Co6ZrGe6 (#191) by r²SCAN → volume 12.9 Å^3/atom [lab value: volume 13.32 Å³/atom (diffraction)]
Be2Pt7Y3 (#166) by PBE → mass density 13.38 g/cm^3, ΔE vs. competing phases -36 meV atom⁻¹, cohesive energy 5.94 eV per atom, DOS at the Fermi level 0.39 per eV per atom
Ti3La2Li2O10 (#139) by HSE06 → computed smallest direct gap 3.79 eV [lab value: band gap 3.64 eV (powder)]
palladium(II) bromide (#14) by r2SCAN+rVV10 → volume 25.3 Å^3/atom [lab value: PdBr2 (C2/c): volume 27.39 Å³/atom (diffraction)]
LuCrB4 (Cmmm) by r²SCAN → shear modulus of elasticity 217.3 GPa, Young modulus 486 GPa
BaTc2As2 (I4/mmm) by r2SCAN+rVV10 (remark: the magnetic order is undecided) → magnetization M 0.33 μ_B/atom
AlMg2AgS4 (#62) by HSEsol → computed VBM–CBM gap 3.71 eV
PdK2Se2 (#71) by HSE06 → formation energy from the elements -1.04 eV per atom